DFT results

Task: estimate the GGA-PBEsol result for neutral Si_Ge (3-fold site) in Ge₂Si₃C₃Sn₂ (space group P3m1) (30-site supercell, all Δμ = 0 relative to the elemental phases).
Answer: E_f -0.13 eV

Task: estimate the MACE-MPA-0 (machine-learned potential) result for a neutral Ga vacancy in Be4ReGa (space group F-43m) (24-atom cell, from the pure elements).
Answer: E_f 2.49 eV

Task: estimate the revPBE+D3(BJ) result for a (010)-oriented LiSbSe₂ surface (space group P2₁/m) (film thickness 11.5 Å).
Answer: EA 4.33 eV

Task: estimate the r²SCAN result for ilmenite NaSbO₃.
Answer: mean atomic volume 12.9 A^3/atom
Measurements on it find a volume of 12.92 Å³/atom (diffraction).

Task: estimate the LDA result for a two-dimensional crystal of Ta₃CrSe₈.
Answer: work function Φ 5.01 eV

Q: What does GGA-PBEsol give for Ga2Al3As4Sb (space group R3m)?
A: The calculated energy of the lowest unoccupied state relative to the highest occupied state is 0.090 eV.

Q: What does LDA give for antifluorite Li₂Te?
A: The calculated E_gap is 2.94 eV.

Task: estimate the PBE+D3 result for N_O (site 3 of 8) in ordered Sn₀.₅Si₀.₅O₂ (space group P2₁) (1-in-16 replacement).
Answer: calculated energy of the lowest unoccupied state relative to the highest occupied state 1.161 eV